HSE predicts that LaFePoO₆ (space group P3̄1c) has a calculated energy band gap of 2.73 eV. HSE predicts that delafossite AgFeO2 (space group R-3m) has a calculated energy band gap of 2.39 eV. In experiments on AgFeO2 (R-3m), the optical gap is 1.82 eV (3-layer polytype, powder, diffuse reflectance). HSE predicts that NiCoRhO₄ (nickel cobalt rhodium oxide) (space group P4₁22) has a calculated energy band gap of 0.62 eV. HSE gives ScNbN₂ (scandium niobium nitride) (space group P6₃/mmc) a calculated energy band gap of 0.43 eV.